Calculated properties

compound & functional & calculated band gap [eV] & experimental value \\
\hline
hieratite (KSF) & PBE0@PBE & 10.69 & optical gap 9.6 eV (powder, 7.3 K, exciton peak in synchrotron VUV luminescence excitation spectrum) \\
t-zirconium(IV) oxide & HSE06@PBE & 6.08 & band gap 5.8 eV (tetragonal) \\